DFT (PBEsol) predicts that alpha-LiAlO2 (space group R-3m) has a volume per atom of 8 Å³ per atom. Measurements on LiAlO2 (P41212) find a volume of 10.52 Å³/atom (diffraction). DFT (PBE) predicts that the (10-11) surface of Ni6MoSi6 (space group P6/mmm) (11.0 Å film) has an electron work function of 4.9 eV. MACE-MPA-0 (machine-learned potential) predicts that a neutral missing carbon atom in Nb2CO (space group R-3m, No. 166) (28-atom cell, from the pure elements) has a formation energy E_f of 1.1 eV. PBE+D3(BJ) gives a sheet of Pt4Tl2Bi3I3 (space group Cm) (1 layer) a formation energy per atom of -0.1 eV/atom. PBE+D3 gives ordered Mg0.5Cd0.5I2 (space group P21/m, No. 11) (remark: doubtful: it includes the strain energy of another functional's geometry) a formation energy per atom of -1.0 eV/atom. DFT (PBEsol) predicts that a 2D slab of HfVS4 (space group C2/m, No. 12) (2 layers) has a net magnetization of 0.2 μ_B/atom. HSE03 predicts that arsenic incorporated on the tellurium sublattice in a sheet of Y2Te2Se (1 in 14) has a calculated largest energy gap near the Fermi level of 0.993 eV, a calculated energy gap between occupied and unoccupied states of 0.000 eV and a largest local magnetic moment (spin contribution) of 0.149 μB. r2SCAN+rVV10 gives a neutral Si vacancy (site 8 of 9) in GeSi9 (space group R3m) (30-atom cell) a calculated energy gap between occupied and unoccupied states of 0.000 eV. DFT-LDA predicts that the MgZn2S3 (010) surface (space group Cc, No. 9) (17.2 Å film) has an average nearest-neighbor distance of 2.297 Å, a slab thickness between the outermost nuclei of 15.60 Å and a shortest interatomic contact of 2.217 Å. DFT (PBE) predicts that gallium incorporated on the germanium sublattice in cubic pyrochlore Y2Ge2O7 (1 in 8) has a net spin magnetization integrated over the cell of 0.999 μB and a largest local magnetic moment (spin contribution) of 0.059 μB. r2SCAN+rVV10 predicts that a neutral C interstitial in Ni4GeSi3 (space group Pm) (32-atom cell) has a density of states N(E) averaged over approximately EF ± 0.4 eV of 0.318 states/eV per atom. DFT-LDA predicts that In3Ga2Te3Se2 (space group C2/m) (remark: doubtful: it includes the strain energy of another functional's geometry) has a formation energy per atom of -0.3 eV/atom. PET-OMAD-S (machine-learned potential) predicts that the (11-20) surface of MoP (space group P-6m2) (8.1 Å film) has a specific surface energy of 2.5 J/m2. DFT (PBE) predicts that the (111) surface of Sr2CoH6 (space group Fm-3m) (4.3 Å film) has a specific surface energy of 0.5 J/m2. PET-OMAD-S (machine-learned potential) gives gold incorporated on the zinc sublattice in ZnSnAs2 (space group P-4m2, No. 115) (1 in 8) a substitutional energy of 1.0 eV. DFT (PBEsol) predicts that AuCuBi (space group P4/nmm, No. 129) has a volume per atom of 20 Å³ per atom. DFT (PBEsol) predicts that the (10-10) surface plane of nickeline (NiAs) (12.7 Å film) has a specific surface energy of 1.0 J/m2. revPBE+D3 predicts that CsRbCd2F6 (space group Fm-3m) has a modulus of rigidity (Hill average) of 26.60 GPa, an aggregate Young's modulus Y (VRH) of 68.69 GPa, a max. Γ phonon freq. (computed cell) of 438.3 cm^-1, a ν (Hill average) of 0.291, a longitudinal sound speed in the polycrystalline material of 4.316 km s⁻¹ and a polycrystalline transverse sound velocity of 2.343 km s⁻¹. DFT (PBEsol) predicts that a neutral missing nitrogen atom (site 2 of 4) in HfZr2TiN4 (space group Pmm2, No. 25) (32-atom cell, from the pure elements) has a formation energy E_f of 3.5 eV. r2SCAN+D3(BJ) predicts that H4CdZnO4 (space group P2/m, No. 10) has a length of lattice vector a of 4.537 Å, a b lattice parameter of 3.325 Å and a lattice parameter c of 5.839 Å. DFT (PBEsol) predicts that the gamma-TiAl (110) surface (9.9 Å film) has an electron work function of 4.1 eV. DFT-LDA gives the Zr3CN2 (10-10) surface (space group P-3m1, No. 164) (8.5 Å film) a density of states N(E) averaged over approximately EF ± 0.2 eV of 0.345 states/eV per atom. DFT (PBEsol) predicts that InGaNSb (space group R3m, No. 160) (remark: without LO-TO splitting) has a highest phonon wavenumber at q = 0 (without LO–TO splitting) of 539 cm^-1. DFT (PBE) predicts that LaOs4As12 (space group Im-3) has a density of states N(E) averaged over approximately EF ± 0.4 eV of 0.303 states/eV per atom.